Computed values

With r2SCAN meta-GGA, we obtain for Rb4SeTe (R-3m) (-2.4% biaxial strain in the (11-20) plane) (remark: without LO-TO splitting) a top optical phonon of 112 cm⁻¹.
Calculations on CoPt2Cu (Pmmm) with EAM (force field) yield a lowest optical phonon at the zone centre (negative if imaginary) of 71.42 cm⁻¹.
Calculations on SrBr2 (strontium dibromide) (P42/mnm) with GLLB-SC yield a calculated smallest direct gap of 8.129 eV.
Calculations on BaGaGe (P-6m2) with GGA-PBEsol yield a density of states within about 0.2 eV of the Fermi level of 0.497 states/eV per atom, a mean Fermi velocity of 5.223 10⁵ m/s, a Drude plasma energy (mean over directions) of 3.856 eV, a Drude plasma energy (in the basal plane) of 4.427 eV, a Drude plasma energy (along c) of 2.325 eV and a resistivity times mean free path, ρλ (mean over directions) of 19.55 10⁻¹⁶ Ω m².
With MACE-MPA-0 (machine-learned potential), we obtain for AuCdGaTe3 (Cm) a volume of 33 Å³ per atom.
Calculations on Sr2Cr3As2O2 (I-4m2) (at 4 GPa) with MACE-MPA-0 (machine-learned potential) yield a lowest optical phonon at the zone centre (negative if imaginary) of -86.56 cm⁻¹.
With r2SCAN+SOC, we obtain for TiNbCN (R-3m) an energy of formation of -1.2 eV per atom.
With GGA-PBEsol, we obtain for BaPd2Zn (R-3m) a volume of 23 Å³ per atom.
Calculations on CdI2-type hafnium(IV) sulfide with r2SCAN+D3(BJ) yield a volume of 22 Å³ per atom.
Calculations on KBaHgBi (F-43m) with r2SCAN meta-GGA yield a mean electron mass of 0.20 electron masses.
With HSE12s, we obtain for Ti2Nb2C3N (Cmmm) a calculated band gap of 0.0 eV.
Calculations on YAlSi (I41md) with vdW-DF-cx yield a volume of 20 Å³ per atom. As measured, YAlSi (Cmcm) has a volume of 19.57 Å³/atom (diffraction).
With optB88-vdW, we obtain for Lu3TeS2 (P-3m1) a calculated band gap of 0.0 eV.
Calculations on K2HfCl4Br2 (I4/m) (on the lattice of Rb2HfCl4Br2) with evGW0@r2SCAN yield a calculated band gap of 7.1 eV.
With PET-OMat-S (machine-learned potential), we obtain for CdAl2S4 (cadmium aluminum sulfide) (P-42m) an energy of formation of -1.0 eV per atom.
With GGA-PBEsol, we obtain for AuGaSe2 (I-42d) a highest zone-centre vibration of the computed cell of 232.7 cm⁻¹.